Computed values

stibnite Sb2S3 (Pnma) was studied in mTASK, where its theoretical E<sub>g</sub> (direct) equals 2.165 eV. In the lab, it shows a smallest direct gap of 1.72 eV (single crystal, optical absorption).

tetragonal CuBiO<sub>4</sub> (#82) was studied in PBEsol (remark: doubtful: two programs disagree under PBEsol), where its theoretical E<sub>g</sub> (direct) equals 0.498 eV.

Within DD-RSH-CAM, rhombohedral RbYS<sub>2</sub> (#160) is found to have a theoretical E<sub>g</sub> (direct) of 4.772 eV.

rhombohedral Na<sub>2</sub>TaBiO<sub>6</sub> (#146) (under 4 GPa) was studied in HSE06, where its theoretical E<sub>g</sub> (direct) equals 3.333 eV.

orthorhombic LaScO3 (Pnma) was studied in evGW0@r2SCAN, where its theoretical E<sub>g</sub> (direct) equals 7.170 eV. When it is measured, the band gap is 6.0 eV (onset of optical conductivity).

tetragonal barium metaantimonate (#123) was studied in HSE06 (remark: doubtful), where its theoretical E<sub>g</sub> (direct) equals 1.043 eV.

Within HSE12, tetragonal Cs<sub>2</sub>Ba<sub>2</sub>AsSb (#99) (under 0.5 GPa) is found to have a theoretical E<sub>g</sub> (direct) of 1.786 eV.

Within BLYP, Cs2KGaF6 (Fm-3m) is found to have a theoretical E<sub>g</sub> (direct) of 6.268 eV.

Within HSE06, 2H-barium nickel trioxide (#194) (uniaxially strained by -3% along [0001], zero transverse strain) is found to have a theoretical E<sub>g</sub> (direct) of 3.305 eV, an E<sub>strain</sub> of 11.15 meV per atom and a uniaxial normal stress (compression negative) of -9.271 GPa.

Within LDA, K2CdZrO4 (I-4) (on the lattice of K2CdTiO4) is found to have a theoretical E<sub>g</sub> (direct) of 3.295 eV.

Within HSE06, wurtzite cadmium(II) sulfide (#186) (uniaxially strained by +2% along [0001], zero transverse strain) is found to have a theoretical E<sub>g</sub> (direct) of 2.131 eV. In experiments on unstrained CdS (P63mc), the band gap is 2.4 eV (295 K).

trigonal La<sub>6</sub>Cu<sub>2</sub>SiGeSe<sub>14</sub> (#143) (uniaxially strained by -3.6% along [1-100], zero transverse strain) was studied in r2SCAN0, where its theoretical E<sub>g</sub> (direct) equals 3.383 eV.

Within DSH, Zn3S2Se (R3m) (+4.5% biaxial strain in the (0001) plane) is found to have a theoretical E<sub>g</sub> (direct) of 3.053 eV.

Within PBE0-1/3, rhombohedral LiAgPb<sub>2</sub>Br<sub>6</sub> (#146) (in the unit cell of LiAgPb<sub>2</sub>Cl<sub>6</sub>) is found to have a theoretical E<sub>g</sub> (direct) of 5.316 eV.

Within r2SCAN, rhombohedral TlHCl<sub>2</sub> (#166) is found to have a theoretical E<sub>g</sub> (direct) of 4.491 eV.

tetragonal K<sub>2</sub>AgSbO<sub>4</sub> (#82) ((001) in-plane biaxial strain of +2%) was studied in DD-r2SCANH, where its theoretical E<sub>g</sub> (direct) equals 3.927 eV.

ferroelectric LN (#161) ((0001) in-plane biaxial strain of +2%, no out-of-plane cell relaxation) was studied in LC-ωPBE, where its theoretical E<sub>g</sub> (direct) equals 10.51 eV. Experiment gives unstrained LiNbO3 (R3c) a smallest direct gap of 4.12 eV (optical absorption).

Within HSE06, LiHS (Ama2) (on the lattice of LiHSe) is found to have a theoretical E<sub>g</sub> (direct) of 4.591 eV.

Within HSE06, Li2SrCaSb2 (P-3m1) is found to have a theoretical E<sub>g</sub> (direct) of 1.678 eV.

trigonal CsAgHfF<sub>6</sub> (#149) ([1-100]–[11-20] shear strain: +6.75%) was studied in HSE06, where its theoretical E<sub>g</sub> (direct) equals 5.436 eV, its E<sub>strain</sub> equals 1.805 meV per atom and its stress in shear equals 0.380 GPa.

Within LDA, AlSb (P42/mnm) is found to have a theoretical E<sub>g</sub> (direct) of 0.951 eV. Experiment gives AlSb (cubic) a smallest direct gap of 2.3 eV (4.2 K, at the Γ point).

Within LDA, wurtzite-kesterite AZTS ((001) in-plane biaxial strain of +1.5%, no out-of-plane cell relaxation) is found to have a theoretical E<sub>g</sub> (direct) of 0.475 eV.

Within PBEsol, CdSiO3 (R-3) is found to have a theoretical E<sub>g</sub> (direct) of 2.562 eV. In experiments on CdSiO3 (P21/c), the band gap is 5.1 eV (powder, 10 K, synchrotron UV-VUV luminescence excitation edge).

orthorhombic B<sub>4</sub>P<sub>3</sub>N (#44) ((010) in-plane biaxial strain of +3%) was studied in GW (G0W0 from HSE06), where its theoretical E<sub>g</sub> (direct) equals 1.504 eV.